{"compound": "Tl₃SbO₄", "space_group": "No. 13", "method": "HSE06 hybrid DFT", "computed energy gap [eV]": 1.48}
{"compound": "zircon-type ScPO4", "space_group": "I41/amd", "method": "r2SCAN meta-GGA", "volumetric mass density [g/cm^3]": 3.70, "energy above the lowest-energy combination of other phases [meV/atom]": -152, "cohesive energy [eV per atom]": 6.28, "observed": "density 3.7 g/cm³ (tetragonal)"}
{"compound": "DyNiIn", "space_group": "No. 189", "method": "r2SCAN meta-GGA", "cell volume per atom [Å3/atom]": 19.8}
{"compound": "Pd deposited on Pd(100) at 445 K at a rate of 0.5 ML/s", "method": "VASP (PBE)", "terrace migration barrier [eV]": 0.737, "step-down diffusion barrier [eV]": 0.901, "log10 of the island density in cm⁻²": 12.67, "exposed seed area fraction after 1 ML of deposition [%]": 30.4, "fraction of atoms intermixed into the seed by exchange [%]": 0.0}
{"compound": "PdSn₇F₃₂", "space_group": "No. 123", "method": "optB86b-vdW", "volumetric mass density [g/cm^3]": 4.85, "energy above the lowest-energy combination of other phases [meV/atom]": 25}
{"compound": "UIr₂Si₂", "space_group": "No. 139", "method": "r2SCAN meta-GGA", "cell volume per atom [Å3/atom]": 16.5, "observed": "UIr2Si2 (P4/nmm): volume 16.25 Å³/atom (diffraction)"}
{"compound": "InAs at +1.2% strain", "method": "VASP (mBJ)", "log10 of the direct Auger recombination coefficient for electrons [cm⁶/s]": -26.88, "log10 of the direct Auger recombination coefficient for holes [cm⁶/s]": -27.81, "height of the lowest X or L valley [eV]": 1.05}
{"compound": "ordered Cs₀.₅K₀.₅S", "space_group": "No. 194", "method": "r²SCAN+rVV10", "computed energy gap [eV]": 1.66}